* AgHg2AlSe4 (I-42m): HSE06+D3 volume 25.8 Å³/atom
* YScTe2Se2 (P-1): r2SCAN energy above competing phases 74 meV/atom
* Sn4O3F2 (R3): HSE06, on the structure from r2SCAN+rVV10 electronic permittivity in HSE06 5.60
* Nb3O5F4 (P1): r2SCAN+rVV10 shear modulus 63 GPa, Young's modulus 160 GPa
* Ga2Nb4O13 (C2/m): r2SCAN net magnetic moment 0.00 μB/atom
* Zr3B4C (R-3m): r2SCAN phonon-limited resistivity at 300 K along the best direction in r2SCAN 7.07 μΩ cm, ratio of the highest to the lowest resistivity by direction in r2SCAN 1.06, phonon-limited resistivity at 77 K by Ziman's formula in r2SCAN 0.34 μΩ cm, rise of the phonon-limited resistivity with temperature at 300 K in r2SCAN 0.522 % per K, Drude lifetime of the electrons at 300 K in r2SCAN 39.3 fs, plasma energy in r2SCAN 4.15 eV
* SrLaMn2Sn2 (P4mm), double counting: fixed, bands: r2scan, kelvin: 600, wavelength: 5000: r2SCAN+DMFT at 600 K with a fixed double counting, paramagnetic, from the conductivity under 0.5 eV plasma energy of the conductivity under 0.5 eV by DMFT 2.05 eV
* LiPtIn2 (Fm-3m): r2SCAN calculated band gap 0.00 eV
* Y2Zr3Rh2 (C2/c): r2SCAN shear modulus 23 GPa, Young's modulus 62 GPa
* TaPtGa (Cmcm): r2SCAN net magnetic moment 0.00 μB/atom
* LaBiS (P4/nmm), (203) surface plane: r2SCAN surface energy 0.50 J/m2
* BaCaMgWN4 (P2_1/c): DD-r2SCANH with spin-orbit coupling excess of the least direct gap over the band gap by DD-r2SCANH 0.05 eV
* beta-MoSi2 (P6_222), (11-20) surface plane: r2SCAN surface energy 2.18 J/m2
* CaCd7Te16 (R-3): r2SCAN+rVV10 formation energy -0.41 eV/atom
* CuI (C2/m), (201) surface plane: r2SCAN+rVV10 surface energy 0.15 J/m2
* Nb3MoN4 (P-6m2): r2SCAN phonon-limited resistivity at 300 K along the best direction in r2SCAN 22.54 μΩ cm, ratio of the highest to the lowest resistivity by direction in r2SCAN 1.11, phonon-limited resistivity at 77 K by Ziman's formula in r2SCAN 1.15 μΩ cm, rise of the phonon-limited resistivity with temperature at 300 K in r2SCAN 0.480 % per K, Drude lifetime of the electrons at 300 K in r2SCAN 13.8 fs, plasma energy in r2SCAN 3.83 eV
* Zr3TiO8 (I-42m), (001) surface plane: r2SCAN surface energy 1.29 J/m2
* LiTaWO6 (R3): HSE06 calculated least direct gap 4.47 eV, calculated band gap with spin-orbit coupling 4.29 eV
* CsGa3Se5 (P2_1/c): r2SCAN+rVV10 density 4.63 g/cm³, energy above competing phases -13 meV/atom, cohesive energy 3.52 eV/atom
* CrVO2(OH)2 (Pmn2_1): HSE06 calculated least direct gap 2.42 eV
* NaCaLa6Al12Th8Si12O20 (R-3m): r2SCAN net magnetic moment 0.00 μB/atom
* MgAlNOF6 (Imma): HSE06+D3 volume 12.3 Å³/atom
* VSbO4 (I41/a): r2SCAN formation energy -1.97 eV/atom
* FeRuP8 (P-1), temperature: 300: Boltzmann equation in PET-MAD, on a structure that the potential relaxed and DFT didn't mean lattice thermal conductivity at 300 K by the Boltzmann equation in a learned potential 25.72 W/(m K), lattice thermal conductivity in its best direction at 300 K by the Boltzmann equation in a learned potential 29.92 W/(m K), lattice thermal conductivity in its worst direction at 300 K by the Boltzmann equation in a learned potential 21.04 W/(m K), ratio of the best direction's lattice thermal conductivity to the worst's at 300 K by the Boltzmann equation in a learned potential 1.42, mean lattice thermal conductivity with one isotope of each element at 300 K by the Boltzmann equation in a learned potential 26.64 W/(m K), mean width of the phonons, as a share of their frequency, at 300 K by the Boltzmann equation in a learned potential 0.46 %
* Rh2Ga9 (I4/m): r2SCAN calculated band gap 0.00 eV; vs measured: Rh2Ga9 (distorted Co2Al9 type): band gap 0 eV (a metal, no gap)
* Li3Lu6Ag3Mg20S32 (R32), temperature: 300: Boltzmann equation in r2SCAN mean lattice thermal conductivity in r2SCAN at 300 K 1.37 W/(m K), lattice thermal conductivity in its worst direction at 300 K by the Boltzmann equation in r2SCAN 1.29 W/(m K), ratio of the best direction's lattice thermal conductivity to the worst's at 300 K by the Boltzmann equation in r2SCAN 1.18, mean width of the phonons, as a share of their frequency, in r2SCAN at 300 K 4.9 %
* ScHfOsIr (F-43m): phonons alone in r2SCAN, at 300 K mean free path of electrons at 300 K in r2SCAN 62.5 nm
* Hf(CN2)2 (Pbcn): r2SCAN formation energy -0.63 eV/atom
* GdReCo (Imma), (001) surface: r2SCAN work function 3.21 eV
* InAl4Bi2Sb3 (I-4m2): AMSET (on HSE06's bands) mobility of electrons in the photodiode 1111.1 cm²/(V s), mobility of holes in the photodiode 618.9 cm²/(V s)
* NaLi11Ag6BiSb5 (P-4m2): r2SCAN density 5.80 g/cm³, energy above competing phases 20 meV/atom, cohesive energy 2.59 eV/atom
* LiCdSb (Pbca), temperature: 300: Boltzmann equation in PET-MAD, on a structure that the potential relaxed and DFT didn't share of the lattice thermal conductivity that is tunnelling between modes at 300 K by the Boltzmann equation in a learned potential 13.00 %, share of the heat-carrying phonons' scattering that is by four-phonon collisions at 300 K by the Boltzmann equation in a learned potential 11.0 %, free path beyond which half of the heat is carried at 300 K by the Boltzmann equation in a learned potential 25.1 nm, lattice thermal conductivity along a at 300 K by the Boltzmann equation in a learned potential 1.34 W/(m K), lattice thermal conductivity along b at 300 K by the Boltzmann equation in a learned potential 1.08 W/(m K), lattice thermal conductivity along c at 300 K by the Boltzmann equation in a learned potential 0.99 W/(m K); vs measured: LiCdSb (F-43m): thermal conductivity 3.2 W/(m K) (polycrystal, 303 K, less the electrons' part, laser flash)